Simulation summary

| Crystal | Space group | System | Theory | Remark | Result | measured |
|---|---|---|---|---|---|---|
| Ti3NbRu | R3m | - | DFT-PBEsol | - | atomic volume 15.6 Å^3/atom | - |
| HfN (hafnium nitride) | P-62m | - | WC | without LO-TO splitting | highest phonon wavenumber at q = 0 (without LO–TO splitting) 721 cm-1 | - |
| BiNa$_{2}$Rb | Fm-3m | - | DFT (LDA) | - | formation energy from the elements -0.43 eV/atom | - |
| BaLaPd2Sb2 | P-3m1 | - | PET-OMat-S (machine-learned potential) | - | incompressibility 62 GPa | - |
| AlB$_{2}$N$_{3}$ | Cmc2$_{1}$ | +2% biaxial strain in the (001) plane | DFT-PBEsol | - | calculated electronic band gap 3.92 eV | - |
| CN | Pnnm | - | DFT (LDA) | without LO-TO splitting | highest phonon wavenumber at q = 0 (without LO–TO splitting) 1349 cm-1 | CN (Pbca): highest zone-centre phonon 2340 cm⁻¹ (20 K, Raman spectroscopy) |
| K2Li2TeSe | Pmc21 | - | DFT (r2SCAN) | - | CBM effective mass 0.28 mₑ | - |
| Cd$_{4}$PdSr | F-43m | - | hybrid DFT (HSE06) | - | calculated electronic band gap 0.00 eV | - |
| r-BN | R3m | -2% uniaxial strain along [11-20] | DFT (LDA) | - | calculated electronic band gap 3.87 eV | unstrained BN (3-layer polytype, R3m): optical gap 5.95 eV (8 K, micro-photoluminescence) |
| Au$_{2}$Nb | I4/mmm | - | vdW-DF3-opt1 | - | lowest zone-center optical phonon frequency (negative if imaginary) 131.2 cm-1 | - |
| AgPdTi$_{2}$ | Fm-3m | - | PBEsol+SOC | - | density of states N(E) averaged over approximately E$_{F}$ ± 0.2 eV 1.573 states/eV per atom; max. atomic spin moment m$_{s}$ 0.376 Bohr magnetons; largest magnitude of the atomic orbital moment μ$_{L}$ 0.002 Bohr magnetons | - |
| beta-lead fluoride | - | - | DFT (r2SCAN) | - | Poisson's ratio (Voigt–Reuss–Hill average) 0.357; aggregate compressional wave velocity V$_{P}$ 3.767 km s⁻¹; transverse elastic wave velocity in the polycrystal 1.777 km s⁻¹; Debye temperature from elastic constants 230.3 K | Poisson's ratio 0.33 (β), longitudinal speed of sound 3.407 km/s (fluorite, single crystal, 298 K, Hill average of single-crystal constants, resonance), transverse speed of sound 1.72 km/s (fluorite, polycrystal), Debye temperature 218 K (β) |